DFT results

GW (G0W0@PBE) gives the indium aluminum nitride InAl2N3 [No. 156] a theoretical smallest direct gap of 2.243 eV. GW (G0W0@PBE) gives beta-cristobalite SiO2 [No. 122] (+2% [001] uniaxial strain) a theoretical smallest direct gap of 8.883 eV. In experiments on unstrained SiO2 (P42/mnm), the optical gap is 8.75 eV (single crystal, 290 K, optical absorption threshold). PBE0@PBE gives zinc-blende GaAs [F-43m] (at 2 GPa) a theoretical smallest direct gap of 2.178 eV. Experimentally, GaAs (sphalerite, F-43m) at ambient pressure has a band gap of 1.42 eV (298 K). PBE0 predicts that Ga2AlAs3 [I-4m2] (on the lattice of In2AlAs3) has a theoretical smallest direct gap of 1.127 eV.